{"formula": "PbHfO₃", "sg": "I4/m, no. 87", "case": "at a pressure of 5 GPa", "xc": "HSE06", "computed smallest direct gap [eV]": 3.072, "experimental value": "PbHfO3 (perovskite, Pbam) at ambient pressure: band gap 3.4 eV (optical measurement)"}
{"formula": "La₃NiO", "sg": "Pm3̄m, no. 221", "xc": "r²SCAN", "density [g/cm³]": 6.722, "mean distance to the nearest neighbour [Å]": 2.681, "lattice constant a [Å]": 4.951, "mean distance from the Ni site to its 12 nearest neighbours [Å]": 3.501}
{"formula": "Ti₁₇O₄₇", "sg": "P2/m, no. 10", "xc": "HSE06", "largest spin moment on one atom [μB]": 1.024}
{"formula": "ordered Hf₀.₂₅Ti₀.₇₅O₂", "sg": "Immm, no. 71", "case": "uniaxially strained by +1.6% along [100], zero transverse strain", "xc": "PBEsol", "hole mass (harmonic mean over directions) [m_e]": 2.212, "energy relative to the unstrained cell [meV/atom]": 4.136, "uniaxial stress, positive in tension [GPa]": 7.507}
{"formula": "Sc₂GaSb", "sg": "Cmcm, no. 63", "case": "-3.6% strain applied along the [001] axis", "xc": "HSE06", "computed band gap [eV]": 0.00}
{"formula": "ordered In₀.₈Al₀.₂As", "sg": "Cm, no. 8", "xc": "r²SCAN", "volume [Å³/atom]": 27.2}
{"formula": "ordered Hg₀.₂₅Cd₀.₇₅S", "sg": "R3m, no. 160", "xc": "PBEsol", "density [g/cm³]": 5.533, "mean distance to the nearest neighbour [Å]": 2.529, "lattice constant a [Å]": 4.137, "lattice constant c [Å]": 40.47, "mean distance from the Cd site to its 4 nearest neighbours [Å]": 2.528}
{"formula": "Ga₃Al₃Sb₂PAs₃", "sg": "Cm, no. 8", "case": "-3% strain applied along the [100] axis", "xc": "PBEsol0", "computed smallest direct gap [eV]": 2.338}
{"formula": "BaAl", "sg": "P1̄, no. 2", "xc": "HSE06", "density of states within about 0.2 eV of the Fermi level [states/eV per atom]": 0.490}
{"formula": "LiZrIrSn", "sg": "P4̄3m, no. 215", "xc": "SCAN", "density of states within about 0.4 eV of the Fermi level [states/eV per atom]": 0.516}
{"formula": "HfVS₃Te", "sg": "P3m1, no. 156", "case": "+1.5% (0001) biaxial strain", "xc": "rev-vdW-DF2", "volume [Å³/atom]": 22.5}
{"formula": "Ba₂MgHgAs₄", "sg": "I4̄m2, no. 119", "xc": "mBEEF", "volume [Å³/atom]": 26.9}